Computed values

When Sn3S2Se [Immm] is calculated with DFT-PBEsol, the volume is 24.5 Å³/atom.
When NbTaP2 [P-6m2] is calculated with PET-OMAD-S (machine-learned potential), the volume is 15.7 Å³/atom.
We ran SevenNet-l3i5+D3(BJ) (machine-learned potential) on α-quartz silica [P3_221] (-1.2% [0001] uniaxial strain) and found that its volume is 12.5 Å³/atom. Measurements on unstrained SiO2 (P3221) find a volume of 12.58 Å³/atom (298 K, diffraction).
We ran PBEsol+D3(BJ) on cubic perovskite strontium stannate and found that its volume is 13.2 Å³/atom. Experiment gives SrSnO3 (Pnma) a volume of 13.13 Å³/atom (diffraction).
When zinc-blende SiSn is calculated with GFN1-xTB (tight binding), the volume is 27.5 Å³/atom.
We ran DFT-PBE on K3SbTe4 [R3c] (-2.4% uniaxial strain along [11-20]) and found that its volume is 40.5 Å³/atom.
When Ca3SrO4 [C2/m] is calculated with rigid-ion Morse (force field), the volume is 14.4 Å³/atom.
When GeSiO4 [P321] is calculated with DFT-r2SCAN, the volume is 16.7 Å³/atom.
When SnMo2TiSe8 [C2/m] is calculated with PET-MAD-S 1.6 (machine-learned potential), the volume is 23.6 Å³/atom.
We ran DFT-PBE on Fe2CrBAs [Cmcm] and found that its volume is 11.5 Å³/atom.
When NbTiSi4 [Amm2] is calculated with DFT-PBEsol, the volume is 14.3 Å³/atom.
We ran DFT-PBEsol on Mg2STe [R3m] and found that its volume is 27.5 Å³/atom.
When Ni3Nb [I4/mmm] (P = 6 GPa) is calculated with DFT-PBEsol, the volume is 11.6 Å³/atom. In experiments on Ni3Nb (I4/mmm) at ambient pressure, the volume is 12.14 Å³/atom (diffraction).
When spinel FeCr4CuS8 is calculated with DFT-PBEsol, the volume is 16.3 Å³/atom. Experiment gives FeCr4CuS8 (F-43m) a volume of 17.36 Å³/atom (diffraction).
When rhombohedral silver bismuth selenide is calculated with DFT-PBEsol, the volume is 23.8 Å³/atom. When it is measured, the volume is 24.77 Å³/atom (diffraction).
We ran DFT-PBEsol on GaAl7N4P4 [Pm] and found that its volume is 14.9 Å³/atom.
We ran DFT-PBE on strontium disilicide (SrSi2) [P-3m1] and found that its volume is 23.6 Å³/atom. As measured, SrSi2 (P4332) has a volume of 23.26 Å³/atom (diffraction).
We ran DFT-PBE on Tb8Fe5B12 [Immm] and found that its volume is 13.8 Å³/atom.
We ran PET-MAD-S 1.6+D3(BJ) (machine-learned potential) on AlGa2InSe4 [P3m1] and found that its volume is 25.5 Å³/atom.
We ran DFT (LDA) on α-titanium and found that its volume is 16.1 Å³/atom. As measured, Ti (P63/mmc) has a volume of 17.64 Å³/atom (diffraction).
When SnGe [R-3m] (+3% biaxial strain in the (0001) plane) is calculated with MACE-MPA-0 (machine-learned potential), the volume is 30.1 Å³/atom.
When aluminum niobate (AlNbO4) [P-4m2] is calculated with DFT-PBEsol, the volume is 9.8 Å³/atom.
We ran MACE-MPA-0 (machine-learned potential) on Ge3Si [Pmn2_1] (-0.75% [001] uniaxial strain) and found that its volume is 22.6 Å³/atom.
When GeSi3 [R3m] ((0001)-plane biaxial strain: +1%) is calculated with PET-OMat-S (machine-learned potential), the volume is 21.5 Å³/atom.
When Nb2TaC3 [R32] (+3% [0001] uniaxial strain) is calculated with PET-MAD-S 1.6 (machine-learned potential), the volume is 11.8 Å³/atom.
When Ti2ZrBa3O9 [P4/mmm] ((001)-plane biaxial strain: +1%) is calculated with PET-MAD-S 1.6 (machine-learned potential), the volume is 13.7 Å³/atom.
When delta-zinc chloride is calculated with DFT-PBEsol, the volume is 25.4 Å³/atom. Experiment gives ZnCl2 (P21/c) a volume of 25.10 Å³/atom (diffraction).
When Zn2Cd4SSe5 [P3m1] ((0001)-plane biaxial strain: -0.5%) is calculated with DFT-PBEsol, the volume is 25.5 Å³/atom.
We ran MACE-MPA-0 (machine-learned potential) on HfZr3Se8 [P-43m] (at 0.5 GPa) and found that its volume is 24.1 Å³/atom.
When rutile-type tungsten dioxide ((110)-plane biaxial strain: -3%) is calculated with DFT-PBEsol, the volume is 10.4 Å³/atom. When unstrained WO2 (P21/c) is measured, the volume is 11.09 Å³/atom (diffraction).
When GeSi7 [P-4m2] ((001)-plane biaxial strain: -3%) is calculated with GFN1-xTB (tight binding), the volume is 21.6 Å³/atom.
We ran PBE+U on BiNiRbF6 [Imma] and found that its volume is 19.3 Å³/atom.